Computed values

cubic Li-Zr-Cu compound LiZrCu₄ in F4̄3m / DFT (PBEsol) / heat of formation -0.1 eV per atom
Fe3NiCo2 in Cmmm / HSE06 hybrid DFT (remark: doubtful: the cell isn't fully relaxed) / calculated band gap E_g 0.0 eV
thortveitite (Sc₂Si₂O₇) in C2/m / PET-MAD-S 1.6 (machine-learned potential) / atomic volume 12 Å3/atom; vs experiment: volume 11.47 Å³/atom (diffraction)
MgBe4S2Se3 in R3m / DFT (PBEsol) / CBM effective mass 0.38 mₑ
Ta6IrPd in I4/mmm / PET-OMat-S (machine-learned potential) / isotropic shear modulus μ (Hill approximation) 56.68 GPa / aggregate Young's modulus Y (VRH) 155.8 GPa / elastic tensor component C11 307.5 GPa / elastic tensor component C12 143.0 GPa / elastic tensor component C13 174.3 GPa / elastic tensor component C33 257.4 GPa
antifluorite Li₂Te in Fm3̄m, ε_biax = -1.5% in the (001) plane / PBEsol+D3(BJ) / atomic volume 21 Å3/atom; vs experiment: unstrained Li2Te (Fm-3m): volume 22.93 Å³/atom (diffraction)
tetragonal Y-Pd-Al compound YPd₆Al in P4/mmm / optB88-vdW / calculated band gap E_g 0.0 eV
TiNbVW in F-43m, at 1.5 GPa / DFT (PBEsol) (remark: without LO-TO splitting) / ω_max(Γ) 245 cm^-1
cubic NaMoAl₂F₆ (sodium molybdenum aluminum fluoride) in Fm3̄m / DFT (PBEsol) (remark: doubtful) / hole eff. mass (directional harmonic avg.) 6.521 mₑ
rhombohedral Zr₂C (zirconium carbide) in R3̄m / DFT-LDA / DOS near E_F (about ±0.2 eV) 0.487 states/eV per atom / average v_F 4.030 10⁵ m/s
TiMo3CN3 in P3m1 / DFT (PBEsol) / atomic volume 10 Å3/atom
Bi2O3 in R3m / DFT-LDA / calculated lowest direct band-gap energy E_dir 2.557 eV; vs experiment: Bi2O3 (β, tetragonal, P-421c): band gap 2.58 eV
rhombohedral Sc₂InAl₂N₅ (scandium indium aluminum nitride) in R3m / DFT-LDA / calculated lowest direct band-gap energy E_dir 1.568 eV
rhombohedral InGaTe₂ (indium gallium telluride) in R3̄m / r2SCAN meta-GGA / calculated band gap E_g 0.0 eV
orthorhombic Ru₃Al₂Si (ruthenium aluminum silicide) in Cmmm / MS0 / atomic volume 13 Å3/atom
monoclinic Ca₂V₂O₇ (calcium vanadium oxide) in C2/m / PET-OMAD-S (machine-learned potential) / K_0 75 GPa